LAK run on tetragonal Bi4Ti3O12 finished: strong-absorption onset (α = 10 μm⁻¹) = 3.714 eV, R(589 nm) = 21.07 %, index of refraction at 589 nm = 2.697, 589 nm extinction coefficient = 0.000, index of refraction at 193 nm = 2.600, 193 nm extinction coefficient = 1.886; vs observed: Bi4Ti3O12 (phase not stated): refractive index 2.59 (single crystal)
HLE17 run on BaSrAgSb (space group F-43m) finished: strong-absorption onset (α = 10 μm⁻¹) = 0.869 eV, R(589 nm) = 29.68 %, index of refraction at 589 nm = 2.886, 589 nm extinction coefficient = 1.147, index of refraction at 193 nm = 1.009, 193 nm extinction coefficient = 1.285
PBEsol run on Ca2AuO2I (space group R-3m), +0.75% biaxial strain parallel to (10-10) finished: strong-absorption onset (α = 10 μm⁻¹) = 3.118 eV, R(589 nm) = 17.93 %, index of refraction at 589 nm = 2.469, 589 nm extinction coefficient = 0.000, index of refraction at 193 nm = 2.295, 193 nm extinction coefficient = 1.495
r2SCAN run on Ra2LaOsO6 (space group Fm-3m), +2% biaxial strain in the (001) plane finished: strong-absorption onset (α = 10 μm⁻¹) = 3.174 eV, R(589 nm) = 17.11 %, index of refraction at 589 nm = 2.411, 589 nm extinction coefficient = 0.001, index of refraction at 193 nm = 2.753, 193 nm extinction coefficient = 1.166
evGW0@r2SCAN run on GeCl3 (space group R-3) finished: strong-absorption onset (α = 10 μm⁻¹) = 7.132 eV, 589 nm extinction coefficient = 0.000
r2SCAN run on Sn3GeTe4 (space group P2/c), under uniaxial strain of -1.5% in the [001] direction finished: strong-absorption onset (α = 10 μm⁻¹) = 0.773 eV, R(589 nm) = 72.33 %, index of refraction at 589 nm = 3.235, 589 nm extinction coefficient = 5.370, index of refraction at 193 nm = 1.391, 193 nm extinction coefficient = 1.690
HSE06 run on Sr2BiSbO6 (space group R-3), at the lattice parameters of Ca2BiSbO6 finished: strong-absorption onset (α = 10 μm⁻¹) = 4.253 eV, R(589 nm) = 12.09 %, index of refraction at 589 nm = 2.066, 589 nm extinction coefficient = 0.000, index of refraction at 193 nm = 2.314, 193 nm extinction coefficient = 0.758
r2SCAN run on Ba2AsTaO6 (space group Fm-3m) finished: strong-absorption onset (α = 10 μm⁻¹) = 3.142 eV, R(589 nm) = 19.11 %, index of refraction at 589 nm = 2.553, 589 nm extinction coefficient = 0.000, index of refraction at 193 nm = 1.955, 193 nm extinction coefficient = 1.450
PBEsol run on PbHg2S3 (space group Cc), at the lattice parameters of CdHg2S3 finished: strong-absorption onset (α = 10 μm⁻¹) = 1.814 eV, R(589 nm) = 36.66 %, index of refraction at 589 nm = 3.903, 589 nm extinction coefficient = 0.779, index of refraction at 193 nm = 1.343, 193 nm extinction coefficient = 1.924
mBEEF run on Al3BNP3 (space group Cm), +2% biaxial strain parallel to (010) finished: strong-absorption onset (α = 10 μm⁻¹) = 2.899 eV, R(589 nm) = 27.04 %, index of refraction at 589 nm = 3.161, 589 nm extinction coefficient = 0.123, index of refraction at 193 nm = 2.188, 193 nm extinction coefficient = 2.619
r2SCAN-L run on tetragonal YNbO4 (space group I41/a) finished: strong-absorption onset (α = 10 μm⁻¹) = 4.343 eV, R(589 nm) = 15.85 %, index of refraction at 589 nm = 2.323, 589 nm extinction coefficient = 0.000, index of refraction at 193 nm = 2.491, 193 nm extinction coefficient = 0.955
r2SCAN+rVV10 run on GePt2S4Se2 (space group P3m1) finished: strong-absorption onset (α = 10 μm⁻¹) = 1.465 eV, R(589 nm) = 45.13 %, index of refraction at 589 nm = 4.107, 589 nm extinction coefficient = 1.965, index of refraction at 193 nm = 2.335, 193 nm extinction coefficient = 1.914
PBEsol run on Mg2Pb3S3Se2 (space group R-3m) finished: strong-absorption onset (α = 10 μm⁻¹) = 2.141 eV, R(589 nm) = 41.75 %, index of refraction at 589 nm = 4.610, 589 nm extinction coefficient = 0.429, index of refraction at 193 nm = 1.514, 193 nm extinction coefficient = 1.811
DSH run on MgZnBiSbN4 (space group Pc), +1% biaxial strain parallel to (001) finished: strong-absorption onset (α = 10 μm⁻¹) = 2.484 eV, R(589 nm) = 27.02 %, index of refraction at 589 nm = 3.165, 589 nm extinction coefficient = 0.000, index of refraction at 193 nm = 2.203, 193 nm extinction coefficient = 1.526
MS1 run on PbN3Cl (space group P21/m) finished: strong-absorption onset (α = 10 μm⁻¹) = 3.195 eV, R(589 nm) = 18.65 %, index of refraction at 589 nm = 2.520, 589 nm extinction coefficient = 0.000, index of refraction at 193 nm = 1.753, 193 nm extinction coefficient = 1.642
PBEsol run on Li8SnGeO8 (space group Amm2), shear strain of +3% between the [010] and [001] directions finished: strong-absorption onset (α = 10 μm⁻¹) = 3.922 eV, R(589 nm) = 9.556 %, index of refraction at 589 nm = 1.895, 589 nm extinction coefficient = 0.000, index of refraction at 193 nm = 2.142, 193 nm extinction coefficient = 0.493
HLE17 run on Cu2ZnGeS4 (space group Ama2), -3% biaxial strain parallel to (001) (remark: doubtful: the result may owe much to the strain of another method's geometry) finished: strong-absorption onset (α = 10 μm⁻¹) = 2.044 eV, R(589 nm) = 24.34 %, index of refraction at 589 nm = 2.838, 589 nm extinction coefficient = 0.522, index of refraction at 193 nm = 2.681, 193 nm extinction coefficient = 1.245; vs observed: unstrained Cu2ZnGeS4 (I-4): refractive index 2.65 (at 886 nm, variable-angle spectroscopic ellipsometry)
mBEEF run on B1 MgTe, under uniaxial strain of +1% in the [001] direction finished: strong-absorption onset (α = 10 μm⁻¹) = 2.959 eV, R(589 nm) = 25.99 %, index of refraction at 589 nm = 3.080, 589 nm extinction coefficient = 0.000, index of refraction at 193 nm = 1.723, 193 nm extinction coefficient = 2.770
HSE06 run on Mg3CrO6 (space group R3) finished: strong-absorption onset (α = 10 μm⁻¹) = 2.057 eV, R(589 nm) = 37.71 %, index of refraction at 589 nm = 4.039, 589 nm extinction coefficient = 0.738, index of refraction at 193 nm = 1.686, 193 nm extinction coefficient = 1.662
r2SCAN run on MgLa2ZrO6 (space group R-3), +1% biaxial strain parallel to (0001) finished: strong-absorption onset (α = 10 μm⁻¹) = 5.133 eV, R(589 nm) = 13.59 %, index of refraction at 589 nm = 2.168, 589 nm extinction coefficient = 0.000, index of refraction at 193 nm = 2.431, 193 nm extinction coefficient = 1.028
HSE06 run on K2Zr2O5 (space group C2/m), at the lattice parameters of K2Ti2O5 finished: strong-absorption onset (α = 10 μm⁻¹) = 6.336 eV, R(589 nm) = 8.593 %, index of refraction at 589 nm = 1.829, 589 nm extinction coefficient = 0.000, index of refraction at 193 nm = 2.374, 193 nm extinction coefficient = 0.198
PBEsol run on Zn3InAlSe6 (space group R3), -1.5% biaxial strain parallel to (0001) finished: strong-absorption onset (α = 10 μm⁻¹) = 2.805 eV, R(589 nm) = 26.63 %, index of refraction at 589 nm = 3.122, 589 nm extinction coefficient = 0.170, index of refraction at 193 nm = 1.980, 193 nm extinction coefficient = 2.345
DD-RSH-CAM run on Cs4BiSbO5 (space group Cm) finished: strong-absorption onset (α = 10 μm⁻¹) = 5.122 eV, R(589 nm) = 7.665 %, index of refraction at 589 nm = 1.766, 589 nm extinction coefficient = 0.000, index of refraction at 193 nm = 1.943, 193 nm extinction coefficient = 0.537
PBEsol run on Al2F3 (space group C2/m), on the lattice of In2F3 finished: strong-absorption onset (α = 10 μm⁻¹) = 1.175 eV, R(589 nm) = 14.77 %, index of refraction at 589 nm = 1.561, 589 nm extinction coefficient = 0.876, index of refraction at 193 nm = 0.771, 193 nm extinction coefficient = 0.764